First-principles data

We ran r2SCAN+U on rhombohedral Bi2NiMnO6 (bismuth nickel manganese oxide) in R3 and found that its calculated smallest direct band-gap energy E_g,dir is 1.42 eV.
When tetragonal LiClF2 in I-42d is calculated with r2SCAN+rVV10, the calculated smallest direct band-gap energy E_g,dir is 3.59 eV.
When KScO2 in R-3m is calculated with hybrid DFT (HSE06), the calculated smallest direct band-gap energy E_g,dir is 5.90 eV.
When orthorhombic GaOF in Pmn21 is calculated with hybrid DFT (HSE06), the calculated smallest direct band-gap energy E_g,dir is 3.90 eV.
We ran hybrid DFT (HSE06) on Li2ZnF4 in C2/m and found that its calculated smallest direct band-gap energy E_g,dir is 7.68 eV.
We ran hybrid DFT (HSE06) on Ba3SrNb2O9 in P63/mmc and found that its calculated smallest direct band-gap energy E_g,dir is 4.96 eV.
When hexagonal VNbSc2N4 in P-6m2 is calculated with hybrid DFT (HSE06), the calculated smallest direct band-gap energy E_g,dir is 0.53 eV.
When cubic TiCu3NaSe4 in P-43m is calculated with hybrid DFT (HSE06), the calculated smallest direct band-gap energy E_g,dir is 2.79 eV.
When monoclinic Ca2Cs2O3 in P21/c is calculated with r2SCAN+rVV10, the calculated smallest direct band-gap energy E_g,dir is 3.43 eV.
When hexagonal lithium iodide is calculated with DFT (r2SCAN), the calculated smallest direct band-gap energy E_g,dir is 5.06 eV. Experiment gives LiI (P63mc) an optical gap of 6.12 eV (film, exciton spectrum).
We ran hybrid DFT (HSE06) on trigonal CdBiAgSe3 in P3m1 and found that its calculated smallest direct band-gap energy E_g,dir is 0.93 eV.
When orthorhombic MoNbAgO6 in Ima2 is calculated with hybrid DFT (HSE06), the calculated smallest direct band-gap energy E_g,dir is 3.72 eV.
We ran hybrid DFT (HSE06) on ZnIn2Cl4 in Pnma and found that its calculated smallest direct band-gap energy E_g,dir is 4.11 eV.
When KPb2Se2Br in I4/mmm is calculated with hybrid DFT (HSE06), the calculated smallest direct band-gap energy E_g,dir is 1.63 eV.
When monoclinic InPb2LiS4 in C2/m is calculated with hybrid DFT (HSE06), the calculated smallest direct band-gap energy E_g,dir is 1.69 eV.
We ran hybrid DFT (HSE06) on orthorhombic Ga2AsSeBr in Pmn21 and found that its calculated smallest direct band-gap energy E_g,dir is 2.26 eV, its crystallographic density D_x is 4.35 g/cm^3 and its formation energy ΔE_cp relative to the most competing phases is 2 meV atom⁻¹.
When rhombohedral RhLiSe2 in R-3m is calculated with hybrid DFT (HSE06), the calculated smallest direct band-gap energy E_g,dir is 1.80 eV.
We ran hybrid DFT (HSE06) on tetragonal RbF2 in I4/mmm and found that its calculated smallest direct band-gap energy E_g,dir is 4.04 eV and its crystallographic density D_x is 3.04 g/cm^3.
When orthorhombic ordered Mg0.5Zn0.5As2 in F222 is calculated with hybrid DFT (HSE06), the calculated smallest direct band-gap energy E_g,dir is 1.73 eV, the crystallographic density D_x is 4.74 g/cm^3 and the formation energy ΔE_cp relative to the most competing phases is 48 meV atom⁻¹.
When orthorhombic Zn2SeBr2 in Cmc21 is calculated with HSE06+D3, the calculated smallest direct band-gap energy E_g,dir is 3.32 eV, the crystallographic density D_x is 4.72 g/cm^3 and the formation energy ΔE_cp relative to the most competing phases is 11 meV atom⁻¹.
When monoclinic Y2Se3Br in C2/m is calculated with hybrid DFT (HSE06), the calculated smallest direct band-gap energy E_g,dir is 2.19 eV.
When SrInGaP2 in P63mc is calculated with hybrid DFT (HSE06), the calculated smallest direct band-gap energy E_g,dir is 0.77 eV.
When rhombohedral PbBa3O4 in R3m is calculated with hybrid DFT (HSE06), the calculated smallest direct band-gap energy E_g,dir is 3.64 eV.
When orthorhombic TcMg2LiN4 in Pmn21 is calculated with hybrid DFT (HSE06), the calculated smallest direct band-gap energy E_g,dir is 3.27 eV.
We ran hybrid DFT (HSE06) on orthorhombic Hf2O(PO4)2 (hafnium oxide phosphate) in Cmce and found that its calculated smallest direct band-gap energy E_g,dir is 6.88 eV, its calculated E_g (with SOC) is 6.71 eV, its crystallographic density D_x is 5.49 g/cm^3 and its formation energy ΔE_cp relative to the most competing phases is 8 meV atom⁻¹.
When cubic InBF4 (indium(I) tetrafluoroborate) in F-43m is calculated with hybrid DFT (HSE06), the calculated smallest direct band-gap energy E_g,dir is 5.54 eV.
We ran hybrid DFT (HSE06) on LiW2N4H3 in P3m1 and found that its calculated smallest direct band-gap energy E_g,dir is 1.79 eV.
We ran hybrid DFT (HSE06) on orthorhombic PaO2Br in Cmcm and found that its calculated smallest direct band-gap energy E_g,dir is 3.95 eV.
We ran hybrid DFT (HSE06) on monoclinic TlGeI2Cl in Pc and found that its calculated smallest direct band-gap energy E_g,dir is 1.52 eV.
When Zn2SeCl2 in I-4m2 is calculated with r2SCAN+rVV10, the calculated smallest direct band-gap energy E_g,dir is 2.88 eV.
When rhombohedral La2GeBr2 in R-3m is calculated with hybrid DFT (HSE06), the calculated smallest direct band-gap energy E_g,dir is 0.89 eV.
We ran hybrid DFT (HSE06) on Zn(IO3)2 in P3 and found that its calculated smallest direct band-gap energy E_g,dir is 4.68 eV.